Calculations on ordered Ge$_{0.375}$Sn$_{0.625}$ [No. 8] with PBE yield a volume per atom of 32.1 Å^3/atom.
In the lab, SnSe2 (P-3m1) shows a volume of 25.73 Å³/atom (diffraction). Calculations on 1T-tin diselenide [No. 164] with PBE+D3(BJ) yield a volume per atom of 25.6 Å^3/atom.
Experimentally, SiO2 (P3121) has a volume of 12.56 Å³/atom (298 K, diffraction). With MACE-MPA-0 (machine-learned potential), we obtain for alpha-quartz silica a volume per atom of 13.4 Å^3/atom.
Calculations on WTaGe2Si2 [F222] with r²SCAN yield a volume per atom of 15.0 Å^3/atom.
Experimentally, GaAs (F-43m) has a volume of 22.59 Å³/atom (diffraction). With MACE-MPA-0 (machine-learned potential), we obtain for gallium arsenide (GaAs) [No. 119] a volume per atom of 23.6 Å^3/atom.
Calculations on ordered Ga$_{0.2}$Al$_{0.8}$As [No. 8] with PET-OMat-S (machine-learned potential) yield a volume per atom of 23.6 Å^3/atom.
With PBE, we obtain for RbNaMg2F6 [P4/mmm] a volume per atom of 13.1 Å^3/atom.
With PBE, we obtain for Zn$_{2}$Cd$_{3}$SSe$_{2}$Te$_{2}$ [No. 8] a volume per atom of 28.6 Å^3/atom.